With r2SCAN meta-GGA, we obtain for ZrCoAs in Pnma a mass per unit volume of 8.29 g cm⁻³, an energy above the lowest-energy combination of other phases of 35 meV per atom, an E$_{coh}$ of 5.28 eV per atom and a N(E$_F$) of 0.16 per eV per atom.

Calculations on CPbSc$_3$ in Pm$\bar{3}$m with r2SCAN meta-GGA yield a total magnetic moment per atom of 0.00 μB per atom.

With r2SCAN meta-GGA, we obtain for CuLi$_3$Te$_2$ in Ibam a mass per unit volume of 4.35 g cm⁻³, an energy above the lowest-energy combination of other phases of 59 meV per atom and an E$_{coh}$ of 3.05 eV per atom.

With GGA-PBE, we obtain for BaBiLa$_3$Pb in P4/nmm a formation energy of -0.60 eV per atom.

With r2SCAN meta-GGA, we obtain for interstitial H in DyNiOsSi2 in I-4m2 (remark: 4f moments left out) an E$_b$ of one added H atom of -0.43 eV, a lattice volume expansion due to a single hydrogen interstitial of 1.7 Å³ and a Δμ$_{tot}$ of the cell upon incorporation of a single H atom of 0.00 Bohr magnetons.

Calculations on CuGaI$_4$(1 0 0) surface in I$\bar{4}$ with r2SCAN+rVV10 yield an electron affinity E$_{ea}$ calculated with a semilocal XC functional of 3.94 eV and an ionization potential (semilocal DFT) of 5.83 eV.

With r2SCAN+U, at the ground state's structure, we obtain for Br$_3$LiSr in Pnma a predicted position of the Eu(II) 5d state below the host CB edge of 1.39 eV.

With HSE (25% exact exchange in Si, 33% in Ge) defect energies with mass action, we obtain for Ge_(1−x)Si_x (x = 46%) doped with 10^19.6 cm⁻³ Ga and grown at 750 °C a log10 of the free hole concentration p in cm⁻³ of 19.60 and a dopant supersaturation of -0.229 eV.

Calculations on TlV6S8 in P-3 with r2SCAN meta-GGA yield a highest magnetic moment on any atom of 1.83 Bohr magnetons and a magnetic polarization J of 0.00 T.

With GGA-PBE, we obtain for BaMg$_2$Si$_2$ in I4/mmm a total magnetic moment per atom of 0.00 μB per atom.

Calculations on Ba$_2$InSe$_5$Y in Cmc2$_1$ with r2SCAN+rVV10 yield a volume of 29.8 Å³/atom. In the lab, Ba2InSe5Y (Cmc21) shows a volume of 29.37 Å³/atom (153 K, diffraction).

Calculations on the (101) surface of BaSi in Pnma with r2SCAN meta-GGA yield a ΔE‡_diss from NH$_3$(g) (r²SCAN) of 0.00 eV, a r²SCAN barrier height ΔE‡ for dissociating adsorbed NH$_3$ of 0.56 eV, an energy of the NH$_3$ dissociation transition state with the r2SCAN functional of -0.25 eV, a ΔE$_{ads}$ of undissociated NH$_3$ at the r²SCAN level of -0.81 eV and a r2SCAN dissociative adsorption energy of NH$_3$ (adjacent fragments) of -1.61 eV.

Calculations on AcCoO$_3$ in Pm$\bar{3}$m (spin polarisation off) with r2SCAN meta-GGA yield a calculated E$_g$ of 0.00 eV.

Calculations on Cl$_2$Hg$_2$P in C2/m with r2SCAN+rVV10 yield a donor level depth E$_C$ − E$_D$ (hydrogenic model) of 13.19 meV, an a$_B$* of a hydrogen-like donor of 24.4 Å and a static dielectric constant for point-charge screening of 22.3.

With GGA-PBEsol, we obtain for GeIrMg in Pnma a mass per unit volume of 9.87 g cm⁻³ and a N(E$_F$) of 0.38 per eV per atom.

Calculations on SnSe, doped with 10^19.6 cm⁻³ Na, grown at 550 °C with anion share 1 with HSE (33% exact exchange) yield an acceptor ionisation energy of 0.00300 eV.